Calculated properties

In3Ga2P4As in R3m, under 2 GPa pressure; PBEsol; unit cell dimension a: 4.027 angstrom; c-axis lattice parameter: 49.44 angstrom; mass per unit volume: 4.899 g/cc; average nearest-neighbor distance: 2.418 angstrom; shortest As–neighbor distance in the first coordination shell: 2.453 angstrom; maximum first-shell As–neighbour separation r_max: 2.604 angstrom
TaWCo6 in P4/mmm; PBEsol; electronic density of states near the Fermi level (within about 0.2 eV): 0.928 states/eV per atom; Voigt–Reuss–Hill shear modulus: 162.0 GPa; isotropic Young's modulus in the Voigt–Reuss–Hill (VRH) scheme: 409.9 GPa; stiffness matrix element C11: 449.6 GPa; stiffness matrix element C12: 211.4 GPa; stiffness matrix element C13: 211.7 GPa
HfZrS3Se in P3m1, (0001) biaxial strain, ε_∥ = +3.6%, ε_⊥ = 0; PBE+D3(BJ) (remark: without LO-TO splitting); ω_max(Γ): 305 cm-1
W2MoS6, two-dimensional structure; PBE; electron affinity χ: 3.88 eV
Cu2ZnSiO4 in P-3m1; RPBE (remark: doubtful: it includes the strain energy of another functional's geometry); formation energy from the elements: -0.83 eV per atom
CuCrF5 in Pnma; PBE+U; formation energy from the elements: -2.47 eV per atom
HfTi2WO8 in Imm2; HSE06 (remark: doubtful: the run may have ended in a false, metastable or unconverged electronic or spin state); maximum spin magnetic moment on a single atom: 0.715 μB
SnSiO4 in Cmmm, under biaxial strain of -1% in the (001) plane; r2SCAN; volume: 9.7 Å³ per atom
CsYHgSe3 in Cmcm, under biaxial strain of +2% in the (001) plane; PBEsol; volume: 31.6 Å³ per atom [measured: unstrained CsYHgSe3 (Cmcm): volume = 30.65 Å³/atom (153 K, diffraction)]
MoFe2Al in I4/mmm, under biaxial strain of -3% in the (001) plane; PBE; perpendicular strain ε_⊥ along the (001) normal: 3.049 %
Pb2Cd3ZnSe6 in P4/mmm, under 1.5 GPa pressure; r2SCAN; volume change: -2.373 %
GeSiO4 in I-4m2; PBE; conduction-band effective mass: 0.37 m_e